First-principles data

Compound, Symmetry, Case, Functional, Remark, Result, experiment
PdNiCu4, P4/mmm, "(110) surface, 9.4 Å film", WC, -, computed energy gap 0.00 eV, -
tetragonal AgMnZn, "P4/nmm, No. 129", "neutral Zn vacancy (V_Zn), 24-atom cell", r2SCAN meta-GGA, -, average nearest-neighbor outward relaxation at the defect site -0.060 Å; largest displacement of a host atom 0.335 Å, -
trigonal Pt₂RuSc₃, "P3̄m1, No. 164", "(101̄0) face, 11.8 Å film", r2SCAN+SOC, -, work function φ 3.57 eV, -
tetragonal GaPdRh, "I4mm, No. 107", "neutral antisite Rh on the Ga sublattice (Rh_Ga), 27-atom cell", r2SCAN meta-GGA, -, largest displacement of a host atom 0.130 Å, -
SrAgCu, -, "(11-20) film, about 11 Å thick", HISS, -, work function φ 3.05 eV, -
cubic Ag₁₆Ca₆N, "Im3̄m, No. 229", -, r2SCAN meta-GGA, -, unit cell dimension a 9.780 Å, a = 9.784 Å (diffraction)
MgMoN2, P63/mmc, "Te substituting for Mo, 1 in 8", PET-MAD-S 1.6+D3(BJ) (machine-learned potential), -, substitution energy E_sub 7.55 eV, -
rhombohedral Ag₃AuSe₂, "R32, No. 155", "Cd substitutional on Ag (Cd_Ag), 1 in 12", r2SCAN meta-GGA, -, unit cell dimension a 7.382 Å; lattice parameter c 8.582 Å; avg. dopant–NN distance (8 neighbors) 2.894 Å; volumetric strain based on volume per atom 0.816 %, -
trigonal Co₂Ru₃, "P3̄m1, No. 164", "(101̄0) face, 9.1 Å film", MACE-MPA-0 (machine-learned potential), -, surface energy 2.40 J/m^2, -
rhombohedral As₃Cd₄K, "R3̄m, No. 166", "neutral antisite As on the Cd sublattice (As_Cd) (4-fold site), 32-atom cell, from the pure elements", GGA-PBEsol, -, defect formation energy 1.20 eV, -
monoclinic As₅Ga₂In₄P, "C2, No. 5", "Ti substitutional on In (Ti_In) (next to 3 As and 1 P), 1 in 12", MS-B86bl, -, computed ε(lowest unoccupied) − ε(highest occupied) 0.000 eV, -
HfZrCoSi2, I-4m2, "(100) surface, 3.8 Å film", HSE06 hybrid DFT, doubtful: it includes the strain energy of another functional's geometry, surface energy 1.67 J/m^2, -